First-principles data

Formula & Space group & System & Theory & Result & observed \\
\hline
GaAl2P2Sb & I-4m2 & -3.6% uniaxial strain along [001] & PBEsol on HSE06 bands + spin-orbit coupling & electron mobility at 300 K (mean over directions) 320.8 cm²/(V s); electron mobility at 300 K (along the stress) 62.16 cm²/(V s); electron mobility at 300 K (across the stress, on average) 450.1 cm²/(V s); hole mobility at 300 K (mean over directions) 466.8 cm²/(V s); hole mobility at 300 K (along the stress) 284.8 cm²/(V s); hole mobility at 300 K (across the stress, on average) 557.8 cm²/(V s) & - \\
RbKCa$_2$As$_2$ & P4mm & - & PBEsol on HSE06 bands + spin-orbit coupling & electron mobility at 300 K (mean over directions) 108.7 cm²/(V s); electron mobility at 300 K (in the basal plane) 113.2 cm²/(V s); electron mobility at 300 K (along c) 99.64 cm²/(V s) & - \\
HfAuIn & F$\bar{4}$3m & biaxial ε$_∥$ = +2%, (001) plane & PBEsol on HSE06 bands + spin-orbit coupling & electron mobility at 300 K (mean over directions) 357.7 cm²/(V s); electron mobility at 300 K (in the strained plane, on average) 452.8 cm²/(V s); electron mobility at 300 K (normal to the strained plane) 167.7 cm²/(V s); hole mobility at 300 K (mean over directions) 116.6 cm²/(V s); hole mobility at 300 K (in the strained plane, on average) 106.0 cm²/(V s); hole mobility at 300 K (normal to the strained plane) 137.9 cm²/(V s) & - \\
GaAlB$_2$N$_4$ & R3m & biaxial ε$_∥$ = -1%, (0001) plane & PBEsol on HSE06 bands + spin-orbit coupling & electron mobility at 300 K (mean over directions) 248.5 cm²/(V s); electron mobility at 300 K (in the strained plane, on average) 214.3 cm²/(V s); electron mobility at 300 K (normal to the strained plane) 316.9 cm²/(V s); hole mobility at 300 K (mean over directions) 30.77 cm²/(V s); hole mobility at 300 K (in the strained plane, on average) 45.29 cm²/(V s); hole mobility at 300 K (normal to the strained plane) 1.730 cm²/(V s) & - \\
SrSnTe$_2$ & R$\bar{3}$m & - & PBEsol on HSE06 bands + spin-orbit coupling & electron mobility at 300 K (mean over directions) 129.7 cm²/(V s); electron mobility at 300 K (in the basal plane) 166.5 cm²/(V s); electron mobility at 300 K (along c) 56.03 cm²/(V s); hole mobility at 300 K (mean over directions) 81.01 cm²/(V s); hole mobility at 300 K (in the basal plane) 86.45 cm²/(V s); hole mobility at 300 K (along c) 70.13 cm²/(V s) & - \\
LiSbTe$_2$ & R$\bar{3}$m & - & PBEsol on HSE06 bands + spin-orbit coupling & electron mobility at 300 K (mean over directions) 178.2 cm²/(V s); electron mobility at 300 K (in the basal plane) 239.2 cm²/(V s); electron mobility at 300 K (along c) 56.27 cm²/(V s); hole mobility at 300 K (mean over directions) 28.31 cm²/(V s); hole mobility at 300 K (in the basal plane) 30.40 cm²/(V s); hole mobility at 300 K (along c) 24.13 cm²/(V s) & - \\
Sc$_2$SSe$_2$ & Immm & biaxial ε$_∥$ = +1.5%, (001) plane & PBEsol on HSE06 bands + spin-orbit coupling & electron mobility at 300 K (mean over directions) 79.82 cm²/(V s); electron mobility at 300 K (in the strained plane, on average) 77.72 cm²/(V s); electron mobility at 300 K (normal to the strained plane) 84.02 cm²/(V s); hole mobility at 300 K (mean over directions) 120.9 cm²/(V s); hole mobility at 300 K (in the strained plane, on average) 143.3 cm²/(V s); hole mobility at 300 K (normal to the strained plane) 76.10 cm²/(V s) & - \\
1T-HfS2 & P-3m1 & +1% uniaxial strain along [1-100] & PBEsol on HSE06 bands + spin-orbit coupling & electron mobility at 300 K (mean over directions) 27.16 cm²/(V s); electron mobility at 300 K (along the stress) 25.87 cm²/(V s); electron mobility at 300 K (across the stress, on average) 27.81 cm²/(V s); hole mobility at 300 K (mean over directions) 21.48 cm²/(V s); hole mobility at 300 K (along the stress) 8.959 cm²/(V s); hole mobility at 300 K (across the stress, on average) 27.74 cm²/(V s) & - \\
BN & F-43m & +3.6% uniaxial strain along [111] & PBEsol on HSE06 bands + spin-orbit coupling & electron mobility at 300 K (mean over directions) 836.3 cm²/(V s); electron mobility at 300 K (along the stress) 649.2 cm²/(V s); electron mobility at 300 K (across the stress, on average) 929.9 cm²/(V s); hole mobility at 300 K (mean over directions) 270.4 cm²/(V s); hole mobility at 300 K (along the stress) 127.0 cm²/(V s); hole mobility at 300 K (across the stress, on average) 342.1 cm²/(V s) & BN (cubic, F-43m): hole mobility 500 cm²/(V s) (5e+18 carriers per cm³, Hall mobility, p-type); unstrained BN (cubic, F-43m): electron mobility 200 cm²/(V s) (300 K) \\
InAl$_3$Sb$_4$ & I$\bar{4}$2m & - & PBEsol on HSE06 bands + spin-orbit coupling & electron mobility at 300 K (mean over directions) 1291 cm²/(V s); electron mobility at 300 K (in the basal plane) 1318 cm²/(V s); electron mobility at 300 K (along c) 1237 cm²/(V s); hole mobility at 300 K (mean over directions) 464.9 cm²/(V s); hole mobility at 300 K (in the basal plane) 477.4 cm²/(V s); hole mobility at 300 K (along c) 439.9 cm²/(V s) & - \\
YScGaN$_3$ & P3m1 & - & PBEsol on HSE06 bands + spin-orbit coupling & electron mobility at 300 K (mean over directions) 285.9 cm²/(V s); electron mobility at 300 K (in the basal plane) 284.7 cm²/(V s); electron mobility at 300 K (along c) 288.4 cm²/(V s); electron mobility at 300 K (along the stress) 284.7 cm²/(V s); electron mobility at 300 K (across the stress, on average) 286.6 cm²/(V s); hole mobility at 300 K (mean over directions) 139.6 cm²/(V s) & - \\
Ga$_2$BN$_2$P & Imm2 & - & PBEsol on HSE06 bands + spin-orbit coupling & electron mobility at 300 K (mean over directions) 459.2 cm²/(V s); hole mobility at 300 K (mean over directions) 205.0 cm²/(V s) & - \\
LiYSe$_2$ & P$\bar{3}$m1 & - & PBEsol on HSE06 bands + spin-orbit coupling & electron mobility at 300 K (mean over directions) 30.65 cm²/(V s); electron mobility at 300 K (in the basal plane) 37.46 cm²/(V s); electron mobility at 300 K (along c) 17.05 cm²/(V s); hole mobility at 300 K (mean over directions) 36.43 cm²/(V s); hole mobility at 300 K (in the basal plane) 49.52 cm²/(V s); hole mobility at 300 K (along c) 10.26 cm²/(V s) & - \\
MgTiRhGa & F$\bar{4}$3m & - & PBEsol on HSE06 bands + spin-orbit coupling & electron mobility at 300 K (mean over directions) 36.50 cm²/(V s); hole mobility at 300 K (mean over directions) 29.42 cm²/(V s) & - \\
Mg$_3$ZnO$_4$ & C2/m & - & PBEsol on HSE06 bands + spin-orbit coupling & electron mobility at 300 K (mean over directions) 235.2 cm²/(V s); electron mobility at 300 K (in the strained plane, on average) 240.4 cm²/(V s); electron mobility at 300 K (normal to the strained plane) 224.8 cm²/(V s) & - \\
HAlS$_2$ & R3m & - & PBEsol on HSE06 bands + spin-orbit coupling & electron mobility at 300 K (mean over directions) 54.71 cm²/(V s); electron mobility at 300 K (in the basal plane) 66.59 cm²/(V s); electron mobility at 300 K (along c) 30.95 cm²/(V s) & - \\
Al$_2$CO & P$\bar{4}$m2 & biaxial ε$_∥$ = +1.5%, (001) plane & PBEsol on HSE06 bands + spin-orbit coupling & electron mobility at 300 K (mean over directions) 509.6 cm²/(V s); electron mobility at 300 K (in the strained plane, on average) 303.1 cm²/(V s); electron mobility at 300 K (normal to the strained plane) 922.5 cm²/(V s); hole mobility at 300 K (mean over directions) 64.85 cm²/(V s); hole mobility at 300 K (in the strained plane, on average) 90.31 cm²/(V s); hole mobility at 300 K (normal to the strained plane) 13.93 cm²/(V s) & - \\
Mg$_3$NSb & Pm$\bar{3}$m & biaxial ε$_∥$ = +1.6%, (001) plane & PBEsol on HSE06 bands + spin-orbit coupling & electron mobility at 300 K (mean over directions) 404.7 cm²/(V s); electron mobility at 300 K (in the strained plane, on average) 385.8 cm²/(V s); electron mobility at 300 K (normal to the strained plane) 442.4 cm²/(V s); hole mobility at 300 K (mean over directions) 228.7 cm²/(V s); hole mobility at 300 K (in the strained plane, on average) 148.1 cm²/(V s); hole mobility at 300 K (normal to the strained plane) 389.9 cm²/(V s) & - \\
ZnTiN$_2$ & I$\bar{4}$2d & - & PBEsol on HSE06 bands + spin-orbit coupling & electron mobility at 300 K (mean over directions) 244.8 cm²/(V s); electron mobility at 300 K (in the basal plane) 242.3 cm²/(V s); electron mobility at 300 K (along c) 249.8 cm²/(V s); hole mobility at 300 K (mean over directions) 74.13 cm²/(V s); hole mobility at 300 K (in the basal plane) 78.80 cm²/(V s); hole mobility at 300 K (along c) 64.78 cm²/(V s) & - \\
Hf$_2$N$_2$S & P$\bar{3}$m1 & - & PBEsol on HSE06 bands + spin-orbit coupling & electron mobility at 300 K (mean over directions) 151.1 cm²/(V s); electron mobility at 300 K (in the basal plane) 175.7 cm²/(V s); electron mobility at 300 K (along c) 102.0 cm²/(V s); electron mobility at 300 K (along the stress) 102.0 cm²/(V s); electron mobility at 300 K (across the stress, on average) 175.7 cm²/(V s); hole mobility at 300 K (mean over directions) 164.1 cm²/(V s) & - \\
wurtzite CdSe & P6$_3$mc & biaxial ε$_∥$ = -0.5%, (11$\bar{2}$0) plane & PBEsol on HSE06 bands + spin-orbit coupling & electron mobility at 300 K (mean over directions) 731.9 cm²/(V s); electron mobility at 300 K (in the strained plane, on average) 731.6 cm²/(V s); electron mobility at 300 K (normal to the strained plane) 732.4 cm²/(V s); hole mobility at 300 K (mean over directions) 40.32 cm²/(V s); hole mobility at 300 K (in the strained plane, on average) 42.46 cm²/(V s); hole mobility at 300 K (normal to the strained plane) 36.03 cm²/(V s) & unstrained CdSe (P63mc): electron mobility 660 cm²/(V s) (300 K), hole mobility 50 cm²/(V s) (300 K) \\
Sc2InAlN4 & Pm & +0.5% biaxial strain in the (010) plane & PBEsol on HSE06 bands + spin-orbit coupling & electron mobility at 300 K (mean over directions) 405.4 cm²/(V s); electron mobility at 300 K (in the strained plane, on average) 352.9 cm²/(V s); electron mobility at 300 K (normal to the strained plane) 510.4 cm²/(V s); hole mobility at 300 K (mean over directions) 13.51 cm²/(V s); hole mobility at 300 K (in the strained plane, on average) 18.62 cm²/(V s); hole mobility at 300 K (normal to the strained plane) 3.299 cm²/(V s) & - \\
Ga2BP3 & I-4m2 & - & PBEsol on HSE06 bands + spin-orbit coupling & electron mobility at 300 K (mean over directions) 227.5 cm²/(V s); electron mobility at 300 K (in the basal plane) 339.1 cm²/(V s); electron mobility at 300 K (along c) 4.336 cm²/(V s); hole mobility at 300 K (mean over directions) 616.8 cm²/(V s); hole mobility at 300 K (in the basal plane) 605.6 cm²/(V s); hole mobility at 300 K (along c) 639.1 cm²/(V s) & - \\
Ba$_3$SeTe$_2$ & P$\bar{3}$m1 & - & PBEsol on HSE06 bands + spin-orbit coupling & electron mobility at 300 K (mean over directions) 46.09 cm²/(V s); electron mobility at 300 K (in the basal plane) 46.21 cm²/(V s); electron mobility at 300 K (along c) 45.85 cm²/(V s) & - \\
RbYTe2 & R-3m & - & PBEsol on HSE06 bands + spin-orbit coupling & electron mobility at 300 K (mean over directions) 33.77 cm²/(V s); electron mobility at 300 K (in the basal plane) 38.02 cm²/(V s); electron mobility at 300 K (along c) 25.27 cm²/(V s); hole mobility at 300 K (mean over directions) 54.64 cm²/(V s); hole mobility at 300 K (in the basal plane) 74.27 cm²/(V s); hole mobility at 300 K (along c) 15.39 cm²/(V s) & - \\
hexagonal CdS & - & biaxial ε$_∥$ = +1.5%, (11$\bar{2}$0) plane & PBEsol on HSE06 bands + spin-orbit coupling & electron mobility at 300 K (mean over directions) 379.6 cm²/(V s); electron mobility at 300 K (in the strained plane, on average) 385.1 cm²/(V s); electron mobility at 300 K (normal to the strained plane) 368.4 cm²/(V s); hole mobility at 300 K (mean over directions) 33.10 cm²/(V s); hole mobility at 300 K (in the strained plane, on average) 18.56 cm²/(V s); hole mobility at 300 K (normal to the strained plane) 62.19 cm²/(V s) & unstrained CdS (P63mc): electron mobility 250 cm²/(V s) (295 K); unstrained CdS (wurtzite, P63mc): hole mobility 50 cm²/(V s) (300 K) \\
ScGaAl$_2$N$_4$ & P3m1 & ε_[0001] = -0.5%, uniaxial & PBEsol on HSE06 bands + spin-orbit coupling & electron mobility at 300 K (mean over directions) 44.72 cm²/(V s); electron mobility at 300 K (along the stress) 0.169 cm²/(V s); electron mobility at 300 K (across the stress, on average) 67.00 cm²/(V s); hole mobility at 300 K (mean over directions) 20.40 cm²/(V s); hole mobility at 300 K (along the stress) 0.085 cm²/(V s); hole mobility at 300 K (across the stress, on average) 30.56 cm²/(V s) & - \\
InAl$_2$P$_3$ & P3m1 & biaxial ε$_∥$ = +0.5%, (0001) plane & PBEsol on HSE06 bands + spin-orbit coupling & electron mobility at 300 K (mean over directions) 314.2 cm²/(V s); electron mobility at 300 K (in the strained plane, on average) 333.4 cm²/(V s); electron mobility at 300 K (normal to the strained plane) 275.8 cm²/(V s); hole mobility at 300 K (mean over directions) 108.5 cm²/(V s); hole mobility at 300 K (in the strained plane, on average) 152.2 cm²/(V s); hole mobility at 300 K (normal to the strained plane) 21.05 cm²/(V s) & - \\
ZnAlPSe & R3m & biaxial ε$_∥$ = +2.4%, (0001) plane & PBEsol on HSE06 bands + spin-orbit coupling & electron mobility at 300 K (mean over directions) 242.8 cm²/(V s); electron mobility at 300 K (in the strained plane, on average) 255.9 cm²/(V s); electron mobility at 300 K (normal to the strained plane) 216.7 cm²/(V s); hole mobility at 300 K (mean over directions) 103.7 cm²/(V s); hole mobility at 300 K (in the strained plane, on average) 45.76 cm²/(V s); hole mobility at 300 K (normal to the strained plane) 219.6 cm²/(V s) & - \\
ScInN$_2$ & R$\bar{3}$m & at a pressure of 6 GPa & PBEsol on HSE06 bands + spin-orbit coupling & electron mobility at 300 K (mean over directions) 127.7 cm²/(V s); electron mobility at 300 K (in the basal plane) 126.5 cm²/(V s); electron mobility at 300 K (along c) 129.9 cm²/(V s); hole mobility at 300 K (mean over directions) 194.5 cm²/(V s); hole mobility at 300 K (in the basal plane) 250.7 cm²/(V s); hole mobility at 300 K (along c) 82.12 cm²/(V s) & - \\
GeSiC$_2$ & P$\bar{6}$m2 & at a pressure of 6 GPa & PBEsol on HSE06 bands + spin-orbit coupling & electron mobility at 300 K (mean over directions) 128.4 cm²/(V s); electron mobility at 300 K (in the basal plane) 160.5 cm²/(V s); electron mobility at 300 K (along c) 64.34 cm²/(V s); hole mobility at 300 K (mean over directions) 40.77 cm²/(V s); hole mobility at 300 K (in the basal plane) 46.38 cm²/(V s); hole mobility at 300 K (along c) 29.56 cm²/(V s) & - \\
cubic BAs & - & +3.38% [110]/[001] shear strain & PBEsol on HSE06 bands + spin-orbit coupling & electron mobility at 300 K (mean over directions) 803.1 cm²/(V s); hole mobility at 300 K (mean over directions) 5122 cm²/(V s) & - \\